Ni3CdZn2Al12 [P4/mmm]
functional: r2SCAN
average volume per atom: 17 Å^3/atom

Li3NiIr5Zn [Cm]
functional: r2SCAN
average volume per atom: 13 Å^3/atom

MgNi [Pm-3m]
functional: r2SCAN
average volume per atom: 14 Å^3/atom

TaCoSb [F-43m]
functional: r2SCAN
average volume per atom: 17 Å^3/atom

calcium sulphate [Pnma]
functional: r2SCAN+rVV10
average volume per atom: 13 Å^3/atom
measured: CaSO4 (Cmcm): volume 12.73 Å³/atom (diffraction)

Ba2SrCaIn2Sb2O12 [P1]
functional: HSE06
average volume per atom: 14 Å^3/atom

Na3Au5S4 [R-3m]
functional: r2SCAN
average volume per atom: 23 Å^3/atom

Hf15SiO32 [I-42m]
functional: r2SCAN
average volume per atom: 11 Å^3/atom

NiCuBe6 [Fm-3m]
functional: r2SCAN
average volume per atom: 9 Å^3/atom

MgSb2I2 [R-3m]
functional: HSE06+D3
average volume per atom: 33 Å^3/atom

HgBe3Te4 [I-42m]
functional: HSEsol
average volume per atom: 24 Å^3/atom

Cu3O2 [Cmmm]
functional: HSE06
average volume per atom: 16 Å^3/atom

LiAlF4 [P21/c]
functional: r2SCAN+rVV10
average volume per atom: 10 Å^3/atom

BaPbAl4O8 [Ama2]
functional: r2SCAN
average volume per atom: 15 Å^3/atom

Ba3GeO [P6_3/m]
functional: HSEsol
average volume per atom: 30 Å^3/atom

La3YO6 [R-3]
functional: HSE06
average volume per atom: 17 Å^3/atom